Calculated properties

compound; symmetry; system; theory; remark; result; observed
orthorhombic gallium orthotantalate; Cmc21, orthorhombic; -2% (010) biaxial strain; DFT (PBE); -; calculated bandgap energy 2.28 eV; unstrained GaTaO4 (P2/c): band gap 4.61 eV (powder, diffuse reflectance)
rhombohedral ordered Ge0.125Si0.875; R3m, rhombohedral; -1.5% (0001) biaxial strain; DFT (PBEsol); -; calculated direct band gap 1.474 eV; -
orthorhombic ordered Ta0.5Nb0.5As0.5P0.5; Imm2, orthorhombic; -; DFT (PBEsol); -; DOS within ~0.2 eV of E_F 0.169 states/eV per atom; -
cubic ScNbIr6B; F-43m, cubic; -; DFT (PBE); -; DOS within ~0.2 eV of E_F 0.402 states/eV per atom; -
tetragonal ordered Hf0.2Ti0.8N; I4/m, tetragonal; -; GFN1-xTB (tight binding); -; C44 100.8 GPa; -
orthorhombic HfFeSb3; Pbcm, orthorhombic; -; DFT (PBE); -; "cell length a 11.59 angstrom; lattice parameter b 6.234 angstrom; cell parameter along the c axis 5.818 angstrom"; -
hexagonal La7Co3; P63mc, hexagonal; using the La7Pd3 cell parameters; optB86b-vdW; -; DOS within ~0.4 eV of E_F 1.291 states/eV per atom; -
trigonal Cd3Zn3Se2Te4; P3m1, trigonal; uniaxial [1-100] strain of +1%; DFT (PBEsol); doubtful: the gap is so narrow that the bands may be crossed or inverted; calculated direct band gap 0.032 eV; -
trigonal NbCrCN; P3m1, trigonal; +3% (11-20) biaxial strain; SevenNet-l3i5 (machine-learned potential); -; mean atomic volume 10.4 Å^3/atom; -
trigonal ordered Ge0.875Sn0.125; P3m1, trigonal; -; DFT (PBE); -; mean atomic volume 25.4 Å^3/atom; -
monoclinic ordered Na0.5Li0.5MnS2; Pm, monoclinic; -; DFT (PBE); -; "cell length a 6.609 angstrom; lattice parameter b 3.887 angstrom; cell parameter along the c axis 6.799 angstrom; calculated density 2.548 g/cc; average nearest-neighbor distance ⟨d_NN⟩ 2.304 angstrom; β angle of the conventional unit cell 90.77 deg"; -
orthorhombic Al2In2NAs2Sb; Pmm2, orthorhombic; -; PET-OMAD-S (machine-learned potential); without LO-TO splitting; highest optical phonon frequency at Γ 460 cm⁻¹; -
tetragonal RuIrSi4; P4/mmm, tetragonal; using the RuCoSi4 cell parameters; AM05; -; DOS within ~0.2 eV of E_F 0.527 states/eV per atom; -
C49 hafnium digermanide; -; +1.5% [010]/[001] shear strain; DFT (PBEsol); -; calculated bandgap energy 0.00 eV; unstrained HfGe2 (Cmcm): band gap 0 eV (a metal, no gap)
cubic Mo2Ni; Fm-3m, cubic; -; PET-OMat-S (machine-learned potential); -; wavenumber of the lowest-lying optical phonon at the Brillouin zone centre (negative if imaginary) 162.9 cm⁻¹; -
rutile titanium(IV) oxide; -; -; MACE-MPA-0 (machine-learned potential); -; "C44 109.0 GPa; Voigt-Reuss-Hill Poisson ratio ν_VRH 0.278"; C44 125 GPa (rutile, single crystal, 293 K), Poisson's ratio 0.278 (rutile)